Q: What does rev-vdW-DF2 give for a 2D slab of Na2HfI6 (space group R-3) (2-layer)?
A: The calculated band gap is 2.38 eV.

Q: What does HSE give for a (100) slab of YTiGe (space group I4/mmm) (thickness t = 6.0 Å)?
A: The calculated band gap is 0.00 eV.

Task: estimate the HSE06+D3(BJ) result for a 2D slab of In2Ga4Te3S3 (space group Cm) (2-layer).
Answer: calculated band gap 1.75 eV

Task: estimate the HSE12 result for the (100) surface of RbCaCl3 (space group P4/mbm) (11.1 Å film).
Answer: calculated band gap 6.49 eV

Q: What does GGA-PBEsol give for Fe2CoPdNi2 (space group C2/m)?
A: The calculated band gap is 0.00 eV.

Task: estimate the DFT-LDA result for a (100) slab of MgSc2Ge2 (space group P4/mbm) (thickness t = 13.9 Å).
Answer: calculated band gap 0.00 eV

Q: What does SG4 give for ZnAlInSiN4 (space group I-4)?
A: The calculated band gap is 2.10 eV.

Task: estimate the GGA-PBEsol result for a (100) slab of ZnAs2 (space group P4_32_12) (thickness t = 8.0 Å) (remark: doubtful: the gap is so narrow that the bands may be crossed or inverted).
Answer: calculated band gap 0.11 eV
Experimentally, bulk ZnAs2 (P21/c) has a band gap of 1.05 eV (a direct gap, at an unstated temperature, from exciton absorption spectra).

Q: What does HSE give for a (010) slab of Bi3AsTe3 (space group P2_1/m) (thickness t = 8.6 Å)?
A: The calculated band gap is 0.37 eV.

Q: What does HISS give for Ta3Nb4Mn (space group P4/mmm)?
A: The calculated band gap is 0.00 eV.

Q: What does r²SCAN give for Mg2RuIn (space group Cmcm)?
A: The calculated band gap is 0.00 eV.

Q: What does HISS give for Ca10LiIn (space group P-1)?
A: The calculated band gap is 0.00 eV.